Within SevenNet-l3i5 (machine-learned potential), HfWO5 in I4mm is found to have a volume of 19.8 Å³/atom.
Within GGA-PBE, NbMo in P2/m is found to have a volume of 17.0 Å³/atom.
Within GFN1-xTB (tight binding), ordered Sn0.25Ge0.75 in No. 115 (+1% uniaxial strain along [110]) is found to have a volume of 26.1 Å³/atom.
Experimentally, unstrained GdScO3 (Pnma) has a volume of 12.47 Å³/atom (diffraction). orthorhombic gadolinium scandate (-1.5% uniaxial strain along [100]) was studied in PET-OMat-S (machine-learned potential), where its volume equals 12.7 Å³/atom.
ordered Mo0.75W0.25S2 in No. 44 was studied in GFN1-xTB (tight binding) (remark: doubtful: it relaxed to a cell whose proportions differ from the given one's by over 8%), where its volume equals 17.6 Å³/atom.
Within GFN1-xTB (tight binding), ordered Si0.5Ge0.5 in No. 156 is found to have a volume of 23.1 Å³/atom.
ScCdInO4 in No. 160 (at 7.5 GPa) was studied in PET-OMat-S (machine-learned potential), where its volume equals 13.5 Å³/atom.
Within PET-OMat-S (machine-learned potential), ordered Mg0.25Zn0.75O in No. 156 (+1% biaxial strain in the (0001) plane) is found to have a volume of 12.5 Å³/atom.
Within PBE+D3(BJ), Hf2Mo2S3Te5 in No. 6 is found to have a volume of 23.7 Å³/atom.
Within GGA-PBEsol, Sn2CSi2 in No. 160 is found to have a volume of 21.1 Å³/atom.
Au3Cu3Bi2 in No. 38 was studied in r²SCAN, where its volume equals 18.9 Å³/atom.
CoNi7Ge4Si4 in No. 6 (+2% biaxial strain in the (010) plane) was studied in r²SCAN, where its volume equals 12.6 Å³/atom.
Experimentally, Si (Fd-3m) has a volume of 20.02 Å³/atom (diffraction). diamond cubic silicon was studied in GGA-PBE, where its volume equals 20.5 Å³/atom.
Within MACE-MPA-0 (machine-learned potential), FePd2PtNi4 in No. 99 (+2.25% uniaxial strain along [001]) is found to have a volume of 13.0 Å³/atom.
Er3Co2Si3 in Cmcm was studied in GGA-PBE, where its volume equals 17.7 Å³/atom.
Pb2CoMgO4 in P4/mmm was studied in MACE-MPA-0 (machine-learned potential) (remark: doubtful: it relaxed to a cell whose proportions differ from the given one's by over 8%), where its volume equals 16.1 Å³/atom.